{"compound": "trigonal CdHgSTe", "space_group": "P3m1", "system": "+2% equibiaxial strain in (0001), other strain components zero", "method": "PW91", "remark": "without LO-TO splitting", "highest zone-center phonon [cm-1]": 241}
{"compound": "marcasite-type RuSb2", "method": "rev-vdW-DF2", "volume [Å³/atom]": 22.5, "expt.": "volume 21.05 Å³/atom (diffraction)"}